CsBF4 (Pnma): theory against experiment

Volume
- calculated, HSE06: 18.71 Å³/atom
- calculated, r2SCAN+rVV10: 16.89 Å³/atom
- calculated, r²SCAN: 17.69 Å³/atom
- calculated, PBEsol: 17.8 Å³/atom
- calculated, r2SCAN0: 17.58 Å³/atom
- calculated, PET-MAD-S 1.6+D3(BJ) (machine-learned potential): 17.28 Å³/atom
- measured: 18.12 Å³/atom (diffraction)
- measured: 18.14 Å³/atom (diffraction)

Formation energy
- calculated, PET-MAD-S 1.6+D3(BJ) (machine-learned potential): -3.305 eV/atom
- calculated, r2SCAN+rVV10: -3.293 eV/atom
- calculated, r²SCAN: -3.261 eV/atom
- calculated, SevenNet-0 (machine-learned potential): -3.013 eV/atom
- calculated, HSE06: -3.186 eV/atom
- calculated, r2SCAN0: -3.353 eV/atom
- calculated, PBEsol: -3.067 eV/atom
- measured: -1887.8 kJ/mol, or -3.261 eV/atom (formation enthalpy, 298 K)

Density
- calculated, r²SCAN: 3.44 g/cm³
- calculated, r2SCAN0: 3.46 g/cm³
- calculated, r2SCAN+rVV10: 3.6 g/cm³
- calculated, PBEsol: 3.42 g/cm³
- calculated, HSE06: 3.249 g/cm³
- measured: 3.305 g/cm³ (barite type)